crystal & space group & case & theory & remark & result & measured \\
\hline
ordered CoGe0.125Si0.875 & Pm, No. 6 & - & PET-OMat-S (machine-learned potential) & - & modulus of rigidity (Hill average) 82.73 GPa; Young's modulus (Voigt–Reuss–Hill average) 214.6 GPa & - \\
VSnPtSe6 & P3m1 & +1.5% uniaxial strain along [11-20] & rev-vdW-DF2 & - & net spin moment 0.14 μ_B/atom & - \\
intermetallic WTaIr2Co4 & Amm2, No. 38 & - & PBEsol & - & average volume per atom 12.6 Å3/atom & - \\
L12 HfIr3 & - & - & PBE & - & lattice parameter along the a axis 3.964 Å; D_calc 20.12 g/cc; average nearest-neighbor distance 2.803 Å & a = 3.935 Å (L1_2) \\
ordered Mg0.5Zn0.5Cl2 & - & nanosheet & r2SCAN & - & ionisation energy 8.34 eV & - \\
TiSnTaS6 (titanium tin tantalum sulfide) & - & nanosheet & PBEsol & - & E_f -0.90 eV per atom & - \\
HfNbTi2O8 (hafnium niobium titanium oxide) & Pmmm, No. 47 & -3.6% (001) biaxial strain & MACE-MPA-0 (machine-learned potential) & - & average volume per atom 11.1 Å3/atom & - \\
K2PbCdCl6 (potassium lead cadmium chloride) & P4/mmm, No. 123 & - & HSE06@PBE & - & calculated E_g^dir 3.032 eV & - \\
ordered Ti0.75Hf0.25O2 & Pm, No. 6 & - & r2SCAN & - & average volume per atom 17.5 Å3/atom & - \\
β-PbO2 & P42/mnm & +1.6% uniaxial strain along [110], other dimensions held & PBE & - & strain energy E_s 2.412 meV per atom; axial stress under uniaxial loading (tensile positive) 3.461 GPa & - \\
ordered InAs0.5Sb0.5 & R-3m, No. 166 & - & r2SCAN & - & calculated bandgap energy 0.00 eV & InAs0.5Sb0.5 (alloy, zinc blende, F-43m): band gap = 0.11 eV (film, 5 K, magneto-infrared transmission) \\
S & Pbam & +1% uniaxial strain along [001] & PBE+D3(BJ) & doubtful & strain energy E_s 1.330 meV per atom & - \\
TiSn2S6 (titanium tin sulfide) & - & nanosheet, ε_biax = +2.25% in plane & PBEsol & - & direction-averaged hole mass m_h (harmonic mean) 0.349 m0 & - \\
VNbO4 & Cmmm & +2% biaxial strain in the (010) plane, other dimensions held & PBE & - & net spin moment 0.32 μ_B/atom & - \\
Bi2FeAlO6 (bismuth iron aluminum oxide) & R3, No. 146 & - & PET-OMat-S (machine-learned potential) & - & lowest Γ-point phonon frequency excluding acoustic modes (imaginary reported as negative) 82.63 cm⁻¹ & - \\
NaSn2As2 (sodium tin arsenide) & R-3m, No. 166 & +1% (0001) biaxial strain & r²SCAN+D3(BJ) & - & density of states within about 0.2 eV of the Fermi energy 0.311 states/eV per atom & - \\
AlB5As6 & Amm2, No. 38 & - & LDA & - & average volume per atom 18.7 Å3/atom & - \\
Mo6NiS8 (molybdenum nickel sulfide) & R-3, No. 148 & at 12 gigapascals & PET-OMat-S (machine-learned potential) & - & average volume per atom 15.8 Å3/atom & - \\
Sn2AsI & R-3m, No. 166 & at 3 gigapascals & vdW-DF-cx & - & average volume per atom 28.2 Å3/atom & - \\
cubic potassium metaniobate & - & +1.5% (001) biaxial strain & PBE & - & strain energy E_s 7.519 meV per atom; mean in-plane stress (negative in compression) 5.909 GPa & - \\
strontium tin oxide & Pm-3m, No. 221 & constrained to the SrTiO3 lattice & rigid-ion Morse (force field) & without LO-TO splitting & top zone-centre optical mode 883 cm⁻¹ & - \\
ordered SrZr0.5Ti0.5O3 & I4/m, No. 87 & under biaxial strain of +3% in the (110) plane, other dimensions fixed & PBEsol & - & calculated bandgap energy 2.45 eV & - \\
Ba3TaTi2O9 & P4/mmm & +2.25% shear strain between [100] and [001] & PBE & - & calculated bandgap energy 0.00 eV & - \\
delta-AuSn & P63/mmc & - & PBEsol & - & lattice parameter along the a axis 4.330 Å; unit-cell edge length c 5.552 Å; D_calc 11.63 g/cc; average nearest-neighbor distance 2.818 Å & a = 4.322, c = 5.523 Å (NiAs type, 298 K), density = 11.74 g/cm³ (δ, NiAs type) \\